formula & symmetry & case & measured & functional & mean atomic volume [Å³ per atom] \\
\hline
MgScYO$_4$ (magnesium scandium yttrium oxide) & Aem2 & at 6 GPa & - & PET-OMat-S (machine-learned potential) & 11.6 \\
La$_2$FeAlO$_6$ (lanthanum iron aluminum oxide) & Fm-3m & - & - & PBEsol & 10.7 \\
2H-elemental silver & - & -1% biaxial strain in the (0001) plane & unstrained Ag (P63/mmc): volume = 17.81 Å³/atom (diffraction) & EAM (force field) & 17.0 \\
Heusler MnRu$_2$Si & - & - & - & PBEsol & 12.5 \\
molybdic oxide-II & P2$_1$/m & - & MoO3 (Pnma): volume = 12.68 Å³/atom (diffraction) & rev-vdW-DF2 & 12.8 \\
intermetallic MnFePd$_3$Ni$_3$ & Amm2 & +3% biaxial strain in the (001) plane & - & PET-OMat-S (machine-learned potential) & 13.4 \\
Ge$_6$Si$_5$Ta & P-4m2 & at 4 GPa & - & vdW-DF & 22.7 \\
Ge$_2$PdPt$_3$Si$_2$ & Pm & - & - & PET-OMAD-S (machine-learned potential) & 15.4 \\
bcc wolfram & - & - & volume = 15.85 Å³/atom (298 K, diffraction) & rSCAN & 15.7 \\
BrCs$_2$I & P4/mmm & - & - & PBE & 46.6 \\
LuInGa$_2$O$_6$ (lutetium indium gallium oxide) & P-3m1 & -2% biaxial strain in the (0001) plane & - & PBEsol & 11.4 \\
HfTiSi$_2$ (hafnium titanium silicide) & P2$_1$/m & -0.8% biaxial strain in the (001) plane & - & PBEsol & 15.5 \\
fcc cadmium metal & - & - & Cd (P63/mmc): volume = 21.59 Å³/atom (diffraction) & PBE+SOC & 22.2 \\
Zr$_2$TiPtSi$_4$ (zirconium titanium platinum silicide) & Pm & -1% biaxial strain in the (100) plane & - & PBE & 16.1 \\
Ti$_3$AlN (titanium aluminum nitride) & Pm-3m & +3% uniaxial strain along [110] & - & PBE & 14.2 \\
TaNbC2 & R-3m & +2.4% biaxial strain in the (0001) plane & - & PBEsol & 11.3 \\
intermetallic Fe$_2$Co & Fmmm & - & - & PBEsol & 10.9 \\
SrAl$_2$ZrO$_6$ (strontium aluminum zirconium oxide) & P4/mmm & - & - & PBEsol & 9.9 \\
SSeZn$_2$ & R3m & -0.8% uniaxial strain along [0001] & - & SevenNet-0 (machine-learned potential) & 21.8 \\
Al$_3$As$_2$GaSb$_2$ & Pm & - & - & PET-OMat-S (machine-learned potential) & 26.8 \\
rock-salt ZnO & Fm-3m & +0.5% biaxial strain in the (001) plane & unstrained ZnO (P63mc): volume = 11.90 Å³/atom (298 K, diffraction) & r²SCAN+D3(BJ)-ATM & 9.7 \\
Ge2Si & C2/m & - & - & PBEsol & 21.9 \\
MgZn3S2Te2 & P3m1 & - & - & r2SCAN & 24.7 \\
RuCoSi$_4$ (ruthenium cobalt silicide) & R-3m & at 2 GPa & - & PBEsol & 13.5 \\
CN$_2$Ta$_3$ & Imm2 & - & - & PBEsol & 11.5 \\
InGaAlN$_3$ (indium gallium aluminum nitride) & P3m1 & -1.2% uniaxial strain along [0001] & - & MACE-MPA-0 (machine-learned potential) & 12.5 \\
wurtzite indium(III) nitride & P6$_3$mc & - & volume = 15.39 Å³/atom (diffraction) & PBE & 16.1 \\
YInN$_2$ (yttrium indium nitride) & R-3m & at 3 GPa & - & PBEsol & 13.2 \\
Au$_4$In$_7$Sb (gold indium antimonide) & Amm2 & +1.5% uniaxial strain along [010] & - & PET-OMAD-S (machine-learned potential) & 23.6 \\
AlGa$_2$P$_3$ (aluminum gallium phosphide) & Cc & - & - & PBE & 21.0 \\
beta-bismuth(I) iodide & - & +4.5% biaxial strain in the (001) plane & unstrained BiI (C2/m): volume = 39.78 Å³/atom (diffraction) & PBE+D3(BJ) & 41.8 \\
Fe$_8$Cu$_2$Zn$_3$B$_4$ (iron copper zinc boride) & Cmmm & - & - & PBE & 10.3 \\